[AM05] HgZnSeTe in P-4m2, gold on the zinc site (next to 4 Se), 1-in-8 replacement (remark: doubtful: it includes the strain energy of another functional's geometry): energy of substitution = 1.97 eV
[vdW-DF-cx] CaLa2Zn (001) in Immm, 12.3-Å-thick slab: work function Φ = 1.59 eV
[r²SCAN] Ba5V5O14 in P-3m1, yttrium on the vanadium site (site 1 of 3), 1-in-5 replacement: electronic DOS in a window of about ±0.4 eV centered on the Fermi energy = 0.218 states/eV per atom, spin polarisation near the Fermi level = 99.65 %, total magnetization of the cell = 5 μB, largest on-site spin moment = 1.621 μB
[r²SCAN] Pd2Ga2Al in P-3m1, (0001) surface, 10.3 Å film: work function Φ = 4.39 eV
[OFR2] Mn2AuC in R-3m: electronic DOS in a window of about ±0.4 eV centered on the Fermi energy = 0.471 states/eV per atom, spin polarisation near the Fermi level = -40.86 %, largest on-site spin moment = 2.800 μB
[GGA-PBEsol] BeCdSe2 in Pna2_1, bismuth on the selenium site (site 1 of 2), 1-in-16 replacement: energy of substitution = 3.16 eV
[r2SCAN+rVV10] Li2HOCl in P4mm: me* = 0.51 m_e
[PET-OMat-S (machine-learned potential)] Fe2Pt3Al in Cmmm: bulk elastic modulus = 149 GPa
[PET-OMat-S (machine-learned potential)] Zr6Fe7 in R-3m: V/N = 15.8 A^3/atom
[r2SCAN+rVV10] TiNbMo5 in Fmm2, chromium on the molybdenum site (site 4 of 5), 10% Cr substitution: electronic DOS in a window of about ±0.4 eV centered on the Fermi energy = 0.784 states/eV per atom
[LDA] InSbTe4 (010) in C2/m, 6.5-Å-thick slab: E_vac − E_VBM = 4.96 eV
[r²SCAN] Pd2Ge in P31m, antimony on the germanium site (site 2 of 2), 1-in-9 replacement: electronic DOS in a window of about ±0.4 eV centered on the Fermi energy = 0.198 states/eV per atom
[HSE12s] Y6PdBi2 in P-62m, (10-10) surface, 7.2 Å film: theoretical Eg = 0.00 eV
[PET-OMat-S (machine-learned potential)] PbGaBO4 in Pnma, neutral gallium monovacancy, relative to the pure elements, supercell of 28 atoms: formation enthalpy = 8.98 eV
[rev-vdW-DF2] Nb2RhCo2 in P4/mbm: electronic DOS in a window of about ±0.4 eV centered on the Fermi energy = 0.884 states/eV per atom
[LDA] Mg2HgZn3S6 in Cm, antimony on the zinc site (site 3 of 3), 1-in-9 replacement: total magnetization of the cell = 0.926 μB, largest on-site spin moment = 0.256 μB
[HSE] Au3Ga2Al, (001) film, about 10 Å thick ({001} on the underlying tetragonal axes), with Cu for the outermost Au: work function Φ = 3.91 eV
[PBEsol+DMFT] Mn2Ta2O7 in C2/m, (010) surface, 8.9 Å film (remark: not the ground state): largest local d moment surviving at long times in the paramagnet = 4.852 μB, largest instantaneous d-shell magnetic moment = 4.867 μB
[BLYP] tetragonal SrTiO3 in I4/mcm, Br substituting for O (6-fold site), 1 in 24 (remark: doubtful): total magnetization of the cell = 0.230 μB, largest on-site spin moment = 0.035 μB
[r²SCAN] FeNi2 in P-62m, cobalt on the iron site (site 1 of 2), 1-in-9 replacement: length of lattice vector a = 6.821 Å, unit-cell parameter c = 2.453 Å, mean distance between the dopant and its 11 nearest neighbours = 2.421 Å, volumetric strain based on volume per atom = -0.363 %
[TM] Sr2AgAl (010) in P2_1/m, 9.3-Å-thick slab (remark: doubtful: it includes the strain energy of another functional's geometry): surface energy σ = 0.75 J/m2
[r2SCAN+rVV10] vanadium nitride (VN) in I4_1md, (110) surface, 7.5-Å-thick slab: electron affinity = 3.08 eV
[r²SCAN] CaSnO3 in R-3, (10-11) surface, 18.2 Å film: theoretical Eg = 2.77 eV; vs lab value: bulk CaSnO3 (R-3): band gap 4.4 eV (powder, optical absorption)
[SCAN+rVV10] Ba3SrNb2O9 in P-3m1, platinum on the niobium site, 1-in-4 replacement (remark: doubtful: it includes the strain energy of another functional's geometry): energy of substitution = 8.77 eV
[mBEEF] chalcopyrite AgAlS2 in I-42d, Re substituting for Ag, 1 in 8: total magnetization of the cell = 2 μB, largest on-site spin moment = 1.317 μB
[HSE] NiCu2Al (100) in I-4m2, 9.1-Å-thick slab (remark: doubtful: it includes the strain energy of another functional's geometry): surface energy σ = 1.69 J/m2
[HISS] EuHg (110) in Pm-3m, 8.1-Å-thick slab: magnetic moment = 3.62 μ_B/atom
[GGA-PBEsol] V2Pd in P4/nmm: bulk elastic modulus = 201 GPa
[HSE] Ag9ZnIn2 in P4/mmm, tin on the indium site, 1-in-4 replacement: electronic DOS in a window of about ±0.4 eV centered on the Fermi energy = 0.238 states/eV per atom
[r²SCAN] BaCaSb (100) in P4/nmm, 12.3-Å-thick slab: electronic DOS in a window of about ±0.2 eV centered on the Fermi energy = 0.985 states/eV per atom
[SCAN+rVV10] Ni3AgCu2Sn2 in P-4m2, platinum on the silver site, 1-in-4 replacement (remark: doubtful: it includes the strain energy of another functional's geometry): energy of substitution = -1.30 eV
[GGA-PBEsol] Ga3Al4P7 in Imm2, In substituting for Al (site 1 of 2), 1 in 8: theoretical largest energy gap near the Fermi level = 1.448 eV, theoretical HOMO-LUMO energy gap ΔEHL = 1.448 eV